Computed values

Q: What does HSE give for AlAgRb2Cl6 in Fm-3m?
A: The calculated band gap is 3.73 eV.

Q: What does rMS-RPBEl give for MoW4Nb in P3m1 (remark: doubtful)?
A: The density of states within about 0.2 eV of the Fermi level is 0.371 states/eV per atom.

Q: What does rVV10 give for GeNb3C3Sn in Pmm2?
A: The formation energy is 0.21 eV/atom.

Q: What does HSE give for ordered CsKCdTe1.5Se0.5 in C2?
A: The calculated smallest direct gap is 1.496 eV.

Q: What does AK13 give for MnBaSO in P21/m?
A: The net magnetic moment is 0.00 μB/atom.

Task: estimate the HSE result for Tl2GeClBr3 in Immm (remark: without LO-TO splitting).
Answer: highest zone-center phonon frequency 121 cm-1

Q: What does r²SCAN give for NaAlBiH in P63mc (remark: without LO-TO splitting)?
A: The highest zone-center phonon frequency is 1667 cm-1.

Task: estimate the r²SCAN result for TaAg3S3Se in R3m.
Answer: formation energy -0.57 eV/atom

Task: estimate the GGA-PBEsol result for RbKSe in F-43m.
Answer: Poisson's ratio (Hill average) 0.305, longitudinal speed of sound in a polycrystal 3.040 km/s, transverse speed of sound in a polycrystal 1.609 km/s and elastic Debye temperature 157.6 K

Task: estimate the r²SCAN result for ZnHgCd4Se6 in P3m1 (remark: without LO-TO splitting).
Answer: highest zone-center phonon frequency 221 cm-1

Task: estimate the HISS+SOC result for MgZn2Te3 in Cmc21.
Answer: calculated band gap 2.58 eV

Task: estimate the GGA-PBEsol result for PtLaSbO6 in P312 (remark: without LO-TO splitting).
Answer: highest zone-center phonon frequency 661 cm-1

Task: estimate the PET-OMat-S+D3(BJ) (machine-learned potential) result for tin tetrafluoride in I-43m (under 6 GPa).
Answer: volume 12.1 Å³/atom
As measured, SnF4 (I4/mmm) at ambient pressure has a volume of 13.01 Å³/atom (diffraction).

Task: estimate the r²SCAN result for HgSr2O3 in R-3m (remark: doubtful: two programs disagree under PBEsol).
Answer: density 6.138 g/cm³

Task: estimate the BLYP result for LiGeNO in Pmmn.
Answer: mean electron effective mass 0.24 m_e

Task: estimate the GGA-PBEsol result for Cs3AuC4N4 in R3c.
Answer: mean electronic relative permittivity 2.738, long-wavelength refractive index (mean over directions) 1.655 and birefringence (extraordinary less ordinary index) 0.005